| Compound | Symmetry | Case | Functional | Result | measured |
|---|---|---|---|---|---|
| C$_{22}$H$_{24}$Te$_{4}$ | P$\bar{1}$ | - | r2SCAN+rVV10 | volume 11.3 Å³ per atom | - |
| Li2HCl | R-3m | +2% biaxial strain in the (0001) plane | DFT (PBEsol) | minimum optical phonon frequency ω$_{min}$ at the Γ point (imaginary modes negative) 216.4 cm⁻¹ | - |
| RuGa$_{2}$ | Fddd | biaxial ε$_{∥}$ = -0.5%, (001) plane | B3PW91 | computed direct gap E$_{g}$,dir 1.790 eV | - |
| arsenic(II) sulfide (AsS) | C2/c | - | HSE06+D3 | volume 27.0 Å³ per atom | volume = 25.36 Å³/atom (diffraction) |